Calculated properties

Fe$_3$Pt$_4$Si (I4/mmm)
functional: DFT (LDA)
DOS within ~0.2 eV of E$_F$: 0.830 states/eV per atom
DOS spin polarization near E$_F$: -51.36 %
highest spin moment of any atom: 2.877 μ_B

Ti$_2$NbCo$_3$ (Amm2)
functional: DFT-PBEsol
length of lattice vector a: 4.254 angstrom
b-axis lattice constant: 2.690 angstrom
unit-cell edge length c: 13.94 angstrom
density ρ: 7.609 g cm⁻³
nearest-neighbor distance averaged over all atoms: 2.487 angstrom
shortest center-to-vertex distance in the Ti coordination polyhedron: 2.407 angstrom

ReWSe4 (P-3m1)
functional: rev-vdW-DF2
heat of formation: -0.31 eV atom⁻¹

Zn$_7$PbSe$_7$Te (P3m1)
functional: DFT-PBEsol
cell volume per atom: 24.6 A^3/atom

iron(III) sulfide (Fe$_2$S$_3$) (R$\bar{3}$c)
functional: DFT-PBEsol
heat of formation: -0.58 eV atom⁻¹

CaAg$_2$ (P6/mmm)
functional: DFT-PBEsol
bulk elastic modulus: 50 GPa

Ba4AsCl5 (Immm)
functional: DFT-PBEsol
heat of formation: -2.25 eV atom⁻¹

C$_{10}$H$_{10}$F$_6$IN$_2$P (C2/m)
functional: r2SCAN+D4
heat of formation: -0.73 eV atom⁻¹

W3TiC2Ge2 (P3m1)
functional: DFT-r2SCAN
density ρ: 12.03 g cm⁻³
nearest-neighbor distance averaged over all atoms: 2.265 angstrom
length of lattice vector a: 3.163 angstrom
unit-cell edge length c: 12.25 angstrom
W-site bond length averaged over the 3 nearest neighbours: 2.135 angstrom

LaSiO (C2/m)
functional: DFT-PBEsol
cell volume per atom: 19.7 A^3/atom

krypton (Kr) (Fm$\bar{3}$m), P = 4 GPa
functional: GW (G0W0 from HSE06)
theoretical minimum vertical band gap: 11.47 eV
measured: Kr (solid, Fm-3m) at ambient pressure: band gap 11.7 eV (20 K, optical absorption)

montroydite (HgO) (Pnma)
functional: rev-vdW-DF2
softest optical mode frequency at q = 0 (negative if unstable): 36.13 cm^-1

In2Ga2Se3Te3 (P2/m)
functional: MS-B86bl
DOS within ~0.2 eV of E$_F$: 0.373 states/eV per atom

Ca$_4$SnSiO$_8$ (Cmmm), using the Ca$_4$SiGeO$_8$ cell parameters
functional: WC
theoretical minimum vertical band gap: 4.225 eV

Na$_2$ZnSnSe$_4$ (I$\bar{4}$2m)
functional: DFT-HSE06
theoretical minimum vertical band gap: 2.666 eV
harmonic mean of the directional hole effective masses: 0.626 m_e

BaSrAl$_2$F$_{10}$ (C2)
functional: DFT-HSE06
heat of formation: -3.87 eV atom⁻¹

MgRu$_2$P (Cmcm)
functional: DFT-PBEsol
cell volume per atom: 14.1 A^3/atom

CuTiN$_2$ (Pnma)
functional: DFT-PBEsol
DOS within ~0.4 eV of E$_F$: 0.275 states/eV per atom

TiCuB (R-3m)
functional: LAK
DOS within ~0.2 eV of E$_F$: 0.517 states/eV per atom

Hg$_2$Zn$_3$S$_2$Te$_3$ (R3m)
functional: DFT-r2SCAN
cell volume per atom: 27.5 A^3/atom

niobium diphosphide (NbP$_2$) (C2/m), ε$_{biax}$ = -1% in the (010) plane
functional: HISS
strain energy: 5.459 meV/atom
mean in-plane normal stress in the tension-positive convention: -5.716 GPa

Hf$_3$Pd$_2$Pb$_3$ (P$\bar{6}$2m)
functional: r2SCAN+SOC
heat of formation: -0.29 eV atom⁻¹

B6NP5 (Pmm2), +3% biaxial strain in the (001) plane, other dimensions held
functional: DFT-PBEsol
harmonic mean of the directional hole effective masses: 0.297 m_e
median optical transition energy: 5.893 eV
strain energy: 25.10 meV/atom
mean in-plane normal stress in the tension-positive convention: 12.11 GPa

C$_2$F$_6$Hg$_2$O$_6$S$_2$ (P$\bar{1}$)
functional: rMGGAC
theoretical minimum vertical band gap: 4.276 eV

ordered Sn$_{0.6}$Si$_{0.4}$ (R$\bar{3}$m), P = 2 GPa
functional: optPBE-vdW
cell volume per atom: 28.8 A^3/atom

Cd$_3$BiCl$_3$ (Pm)
functional: PBEsol+D3(BJ)
remark: doubtful: the cells may differ in a second way, such as a distortion that only some of them made, so their differences needn't come from the stated change
m$_e$*: 0.22 m_e

strontium peroxide (SrO$_2$) (I4/mmm), +2% axial strain in the [100] direction
functional: MACE-MPA-0 (machine-learned potential)
cell volume per atom: 14.9 A^3/atom
measured: unstrained SrO2 (I4/mmm): volume 13.76 Å³/atom (diffraction)

C$_6$H$_6$AlIO$_2$ (P$\bar{1}$)
functional: AK13
theoretical minimum vertical band gap: 3.602 eV

CaPd3Si2 (P6/mmm)
functional: DFT-HSE06
theoretical band gap: 0.00 eV

Sr$_2$ZrPdO$_6$ (Fm$\bar{3}$m)
functional: MACE-MPA-0 (machine-learned potential)
longitudinal sound velocity v$_l$ (polycrystalline): 6.262 km/s
speed of sound (shear waves, polycrystal): 3.370 km/s
elastic-constant Debye temperature T$_D$: 469.8 K

Re$_3$S$_3$Se$_2$Te (P3m1)
functional: rev-vdW-DF2+SOC
theoretical band gap: 0.00 eV

tin dioxide (SnO$_2$) (Pbca)
functional: DFT-HSE06
theoretical band gap: 3.02 eV
measured: SnO2 (P42/mnm): band gap 3.6 eV (bulk)